Comparing methods with experiment: band gap

As2Se3 (P21/c)
- calculated, HSE: 1.51 eV
- calculated, revPBE+D3(BJ): 0.96 eV
- calculated, HSEsol: 1.52 eV
- measured: 2.1 eV (crystalline)

Ga4SnS7 (Pc)
- calculated, PBE0: 3.89 eV
- calculated, DFT-LDA: 2.27 eV
- calculated, r²SCAN: 2.70 eV
- measured: 3.1 eV

Mn2O3 (P-1)
- calculated, r2SCAN+U: 1.18 eV
- calculated, HSE: 2.51 eV
- measured: 0.45 eV (ζ, perovskite, direct)

PtTl2 (I4/mcm)
- calculated, GGA-PBE: 0.00 eV
- calculated, r²SCAN: 0.00 eV
- calculated, GGA-PBEsol: 0.00 eV
- measured: 0 eV (C16, a metal, no gap)

Ag2Se (P212121)
- calculated, GGA-PBEsol: 0.00 eV
- calculated, GGA-PBE: 0.00 eV
- calculated, r²SCAN: 0.00 eV
- measured: 0.15 eV (orthorhombic)

CuCrO2 (R-3m)
- calculated, PBE0: 4.05 eV
- calculated, DFT-LDA: 1.00 eV
- calculated, GGA-PBE: 1.34 eV
- measured: 3.2 eV

trigonal Cs3Sb2Br9
- calculated, GGA-PBEsol: 1.76 eV
- calculated, r²SCAN: 2.14 eV
- calculated, GGA-PBE: 2.01 eV
- measured: 2.3 eV (optical gap, powder)
- measured: 2.66 eV (optical gap, powder, exciton absorption peak)

Pb5Ge3O11 (P3)
- calculated, PBE0: 4.38 eV
- calculated, GGA-PBEsol: 2.43 eV
- calculated, DFT-LDA: 2.30 eV
- measured: 3.2 eV (single crystal, approximate)